Computed values

With PBEsol, we obtain for AuCu3-type ScIn3 [Pm-3m] a mean atomic volume of 22.1 A^3/atom. Experiment gives it a volume of 22.18 Å³/atom (diffraction).

Calculations on TiS [P-6m2, #187] with PBE yield a mean atomic volume of 14.9 A^3/atom. Measurements on TiS (R-3m) find a volume of 14.86 Å³/atom (diffraction).

With PBE, we obtain for Nb [Im-3m] a mean atomic volume of 18.1 A^3/atom. In the lab, Nb (Im-3m) shows a volume of 17.98 Å³/atom (diffraction).

Calculations on h-ScN [P6_3/mmc, #194] with PET-OMAD-S (machine-learned potential) yield a mean atomic volume of 13.1 A^3/atom. Experimentally, ScN (Fm-3m) has a volume of 10.94 Å³/atom (diffraction).

With PBE, we obtain for Hg4SnGeSe8 [C2, #5] a mean atomic volume of 29.2 A^3/atom.

With PBEsol, we obtain for MgYAg [P-62m, #189] a mean atomic volume of 22.7 A^3/atom. Experimentally, MgYAg (P-62m) has a volume of 23.37 Å³/atom (diffraction).

With PBE+D3(BJ), we obtain for HfSSe [P3m1, #156] a mean atomic volume of 22.9 A^3/atom.

With PBE+U, we obtain for Cu2O [Pn-3m] a mean atomic volume of 13.6 A^3/atom. Experiment gives it a volume of 12.97 Å³/atom (diffraction).

With PBEsol, we obtain for CuAu-type InGaP2 a mean atomic volume of 22.6 A^3/atom.

Calculations on GaAl3N4 [Cm, #8] with PET-OMAD-S (machine-learned potential) yield a mean atomic volume of 10.7 A^3/atom.

With PBE, we obtain for LaCu2Ge2 [I4/mmm, #139] a mean atomic volume of 18.5 A^3/atom.

With r2SCAN+D3(BJ), we obtain for AgP2BiSe6 [R-3, #148] a mean atomic volume of 25.6 A^3/atom. Measurements on it find a volume of 25.30 Å³/atom (293 K, diffraction).

With PBE, we obtain for Zr4CN3 [Pm-3m, #221] a mean atomic volume of 12.4 A^3/atom.

Calculations on InN [F-43m, #216] with AM05 yield a mean atomic volume of 15.9 A^3/atom. In experiments on InN (P63mc), the volume is 15.39 Å³/atom (diffraction).

With PBEsol, we obtain for Cd4Te3Se [Pm-3m, #221] a mean atomic volume of 25.9 A^3/atom.

Calculations on KAu4SnGe [Ima2, #46] with PET-OMAD-S (machine-learned potential) yield a mean atomic volume of 22.0 A^3/atom.